Experimentally, unstrained Ge (4-layer polytype, P63/mmc) has a highest zone-centre phonon of 299 cm⁻¹ (powder, Raman). We ran Tersoff (force field) on hexagonal-diamond Ge in P63/mmc (-1% uniaxial strain along [11-20]) (remark: without LO-TO splitting) and found that its highest zone-center phonon is 336 cm⁻¹.
We ran PET-OMAD-S (machine-learned potential) on Zn3GeSSe2Te in Pm and found that its formation energy is -0.4 eV per atom.
We ran PBE+U on K2Cr2MnO7 in P21 and found that its volume is 18 Å³ per atom.
We ran PW91 on TiW in Pm-3m and found that its density of states within about 0.2 eV of the Fermi level is 1.695 states/eV per atom and its mean Fermi velocity is 4.409 10⁵ m/s.
Measurements on NaCuSe (P4/nmm) find a volume of 19.11 Å³/atom (diffraction). We ran DFT (PBEsol) on NaCuSe in P4/nmm and found that its volume is 18 Å³ per atom.
We ran SevenNet-0+D3(BJ) (machine-learned potential) on Ga6ScInN8 in R-3m and found that its formation energy is -0.4 eV per atom.
In experiments on unstrained NiSi (Pnma), the volume is 12.09 Å³/atom (diffraction). We ran MACE-MPA-0 (machine-learned potential) on MnP-type nickel monosilicide (-3% equibiaxial strain in (010)) and found that its volume is 12 Å³ per atom.
We ran r2SCAN+rVV10 on ordered Sn0.5Ge0.5O in P4mm and found that its formation energy is -1.3 eV per atom.
When cubic spinel CuRh2O4 (-0.5% equibiaxial strain in (001)) is calculated with revPBE, the magnetic moment is 0.0 μB per atom.
When a two-dimensional crystal of GeSSe is calculated with hybrid DFT (HSE06), the calculated smallest direct gap is 1.421 eV.
We ran DFT (r2SCAN) on ordered Cd0.75Hg0.25S in P3m1 (ε_[11-20] = +1%, uniaxial) and found that its calculated smallest direct gap is 0.912 eV.
We ran rev-vdW-DF2 on PbC11 in P-6m2 and found that its density of states within about 0.4 eV of the Fermi level is 0.101 states/eV per atom.